DFT results

PtSTe, ultrathin sheet; PBEsol (remark: doubtful); work function 4.10 eV
wurtzite InN in P63mc, -2.25% biaxial strain in the (0001) plane; PBEsol; volume 15.0 Å³/atom; vs expt.: unstrained InN (P63mc): volume = 15.39 Å³/atom (diffraction)
CdS5TeZn5 in P3m1; PW91 (remark: doubtful: it includes the strain energy of another functional's geometry); formation energy -0.69 eV/atom
Ca2SiO4 in P-3m1; MACE-MPA-0 (machine-learned potential); volume 13.4 Å³/atom; vs expt.: Ca2SiO4 (P21/c): volume = 12.33 Å³/atom (diffraction)